Computed values

Ni3Cu4 (I4/mmm) by EAM (force field) -> volume 11 Å³ per atom
ordered ZnSe0.5Te0.5 (R3m), [0001] axis strained uniaxially by +1% by CHGNet 0.3.0 (machine-learned potential) -> volume 27 Å³ per atom
ScAlNb2O8 (Cm) by DFT-r2SCAN -> volume 13 Å³ per atom
ditantalum pentoxide (Cmmm) by DFT-PBE -> volume 14 Å³ per atom; vs experiment: Ta2O5 (Pmmm): volume = 12.73 Å³/atom (diffraction)
CuZr (Cm) by MACE-MPA-0 (machine-learned potential) -> volume 18 Å³ per atom
Zr3Nb2N5 (R-3m) by DFT-r2SCAN -> volume 12 Å³ per atom
InGaTe3 (R32) by r2SCAN+SOC -> volume 30 Å³ per atom
Be2ZnF6 (C222), (001) plane strained biaxially by +2.4% by PET-OMat-S (machine-learned potential) -> volume 16 Å³ per atom